Simulation summary

According to HSE, orthorhombic LaFeO3 [Pnma] has a largest atomic moment of 3.97 μB, a magnetisation of 0.00 T and a lead of parallel spins over the best other order of -215 meV per magnetic atom. In the lab, LaFeO3 (Pnma) shows an ordered moment of 4.6 μB (for Fe) and a saturation magnetisation of 0.008294 T (weak ferromagnetism of canted antiferromagnet).
At the r²SCAN level, Ag2MnTe2 (silver manganese telluride) [Cc, no. 9] shows a largest atomic moment of 4.28 μB, a magnetisation of 0.00 T and a lead of parallel spins over the best other order of -84.4 meV per magnetic atom.
According to r2SCAN+rVV10, MnVTe2 (manganese vanadium telluride) [R-3m, no. 166] has a largest atomic moment of 4.39 μB, a magnetisation of 0.00 T and a lead of parallel spins over the best other order of -23 meV per magnetic atom. In the lab, Mn0.5V0.5Te (alloy, NiAs type, P63/mmc) shows an ordered moment of 4.8 μB (for Mn, saturation moment per Mn ion, neutron diffraction).
According to r2SCAN+U, NiMnF4 (nickel manganese fluoride) [C2/c, no. 15] has a largest atomic moment of 4.29 μB, a magnetisation of 0.51 T and a lead of parallel spins over the best other order of -17 meV per magnetic atom.
According to r²SCAN, NaY2C (sodium yttrium carbide) [P63/mmc, no. 194] has a largest atomic moment of 0.15 μB, a magnetisation of 0.17 T, a size of the spin polarisation at Fermi level of 39 % and a lead of parallel spins over the best other order of 29 meV per magnetic atom.
According to r²SCAN, Mn2CrVTe4 (manganese chromium vanadium telluride) [C2/c, no. 15] (remark: the magnetic order is undecided) has a largest atomic moment of 4.42 μB, a magnetisation of 0.06 T, a size of the spin polarisation at Fermi level of 100 % and a lead of parallel spins over the best other order of -77 meV per magnetic atom.
At the r²SCAN level, MoCr2C2 (molybdenum chromium carbide) [Cmcm, no. 63] shows a largest atomic moment of 1.97 μB, a magnetisation of 0.00 T, a size of the spin polarisation at Fermi level of 0.0 % and a lead of parallel spins over the best other order of -110 meV per magnetic atom.
According to r2SCAN+rVV10, Ba2CoSb2 (barium cobalt antimonide) [Ibam, no. 72] has a largest atomic moment of 2.09 μB, a magnetisation of 0.00 T, a size of the spin polarisation at Fermi level of 0.0 % and a lead of parallel spins over the best other order of -18 meV per magnetic atom.
At the r2SCAN+U level, LiFe2F6 [C2] shows a largest atomic moment of 4.07 μB, a magnetisation of 0.12 T and a lead of parallel spins over the best other order of -46 meV per magnetic atom.
According to r2SCAN+rVV10, Tl2NiPdCl6 (thallium nickel palladium chloride) [Fm-3m, no. 225] has a largest atomic moment of 1.35 μB and a magnetisation of 0.00 T.
At the r²SCAN level, Gd3Nb2N6 (gadolinium niobium nitride) [I4/mmm, no. 139] shows a largest atomic moment of 6.92 μB, a magnetisation of 0.00 T, a size of the spin polarisation at Fermi level of 0.0 % and a lead of parallel spins over the best other order of -2 meV per magnetic atom.
According to r2SCAN+U, Fe2P2O7 [P21/c, no. 14] has a largest atomic moment of 3.45 μB, a magnetisation of 0.00 T and a lead of parallel spins over the best other order of -9 meV per magnetic atom.
At the GGA-PBE level, GdRhSi (gadolinium rhodium silicide) [P-6m2, no. 187] shows a largest atomic moment of 6.96 μB, a magnetisation of 0.00 T, a size of the spin polarisation at Fermi level of 0.0 % and a lead of parallel spins over the best other order of -6 meV per magnetic atom.
At the r2SCAN+U level, Fr2NiCl4 (francium nickel chloride) [Cmcm, no. 63] shows a largest atomic moment of 1.67 μB, a magnetisation of 0.00 T and a lead of parallel spins over the best other order of -3.8 meV per magnetic atom.
At the r²SCAN level, Mn2LiBO4 [I-42m, no. 121] shows a largest atomic moment of 3.82 μB, a magnetisation of 0.00 T and a lead of parallel spins over the best other order of -237 meV per magnetic atom.
According to r2SCAN+U, CsMnCrF6 (cesium manganese chromium fluoride) [Imma, no. 74] has a largest atomic moment of 4.21 μB, a magnetisation of 0.00 T and a lead of parallel spins over the best other order of -4 meV per magnetic atom.
At the r²SCAN level, Ba2Ac3As4 (barium actinium arsenide) [C2/m, no. 12] shows a largest atomic moment of 0.04 μB.
At the r2SCAN+rVV10 level, Ca2Mn2SnGe (calcium manganese tin germanide) [P4mm, no. 99] shows a largest atomic moment of 3.97 μB, a magnetisation of 0.00 T and a lead of parallel spins over the best other order of -268 meV per magnetic atom.
According to r²SCAN, Zr4Rh5Sn4 [P-43m] has a largest atomic moment of 0.38 μB, a magnetisation of 0.04 T, a size of the spin polarisation at Fermi level of 9 % and a lead of parallel spins over the best other order of 6 meV per magnetic atom.
According to r2SCAN+U, MnNbO3 (manganese niobium oxide) [P-1, no. 2] has a largest atomic moment of 4.13 μB, a magnetisation of 0.00 T and a lead of parallel spins over the best other order of -24 meV per magnetic atom.
At the r2SCAN+rVV10 level, Yb2O3 (ytterbium oxide) [R-3c, no. 167] shows a largest atomic moment of 0.94 μB, a magnetisation of 0.34 T and a lead of parallel spins over the best other order of 1 meV per magnetic atom. When Yb2O3 (Ia-3) is measured, the ordered moment is 1.86 μB (for Yb, 1.25 K, site II).
According to r²SCAN, CrFeP4 (chromium iron phosphide) [P2/m, no. 10] has a largest atomic moment of 2.01 μB, a magnetisation of 0.00 T and a lead of parallel spins over the best other order of -103 meV per magnetic atom.
According to r²SCAN, MnFeNi2 intermetallic [Fm-3m, no. 225] has a largest atomic moment of 3.72 μB, a magnetisation of 2.10 T, a size of the spin polarisation at Fermi level of 78 % and a lead of parallel spins over the best other order of 36 meV per magnetic atom.
According to r²SCAN, Sr2ScRuO6 (strontium scandium ruthenium oxide) [C2/m, no. 12] has a largest atomic moment of 1.54 μB, a magnetisation of 0.00 T and a lead of parallel spins over the best other order of -62 meV per magnetic atom. Experiment gives Sr2ScRuO6 (P21/c) an ordered moment of 1.97 μB (for Ru, 3 K, neutron powder diffraction).
At the r2SCAN+U+rVV10 level, Cs3Mn2Cl9 [P1] shows a largest atomic moment of 3.73 μB, a magnetisation of 0.00 T and a lead of parallel spins over the best other order of -1.7 meV per magnetic atom.
At the r²SCAN level, Mg2MnGa3 [Cmcm] shows a largest atomic moment of 3.17 μB, a magnetisation of 0.00 T, a size of the spin polarisation at Fermi level of 0.0 % and a lead of parallel spins over the best other order of -54 meV per magnetic atom.
At the r2SCAN+rVV10 level, MnCsCl2F [R3m, no. 160] shows a largest atomic moment of 4.36 μB, a magnetisation of 0.00 T and a lead of parallel spins over the best other order of -51 meV per magnetic atom.
According to r²SCAN, BaPdTiS3 (barium palladium titanium sulfide) [Cmcm, no. 63] (remark: the magnetic order is undecided) has a largest atomic moment of 0.15 μB, a magnetisation of 0.01 T, a size of the spin polarisation at Fermi level of 48 % and a lead of parallel spins over the best other order of 5 meV per magnetic atom.
According to r²SCAN, Mn2VSe3 (manganese vanadium selenide) [P63/mcm, no. 193] has a largest atomic moment of 4.33 μB, a magnetisation of 0.00 T and a lead of parallel spins over the best other order of -165 meV per magnetic atom.
At the r²SCAN level, K2MnPt2 [Ibam] shows a largest atomic moment of 3.88 μB, a magnetisation of 0.00 T and a lead of parallel spins over the best other order of -46.2 meV per magnetic atom.
According to r²SCAN, K3CrS4 [Fmm2] has a largest atomic moment of 1.11 μB, a magnetisation of 0.05 T, a size of the spin polarisation at Fermi level of 100 % and a lead of parallel spins over the best other order of 9 meV per magnetic atom.
At the r²SCAN level, RbNaMn2As2 (rubidium sodium manganese arsenide) [P4/nmm, no. 129] shows a largest atomic moment of 4.04 μB, a magnetisation of 0.00 T and a lead of parallel spins over the best other order of -400 meV per magnetic atom.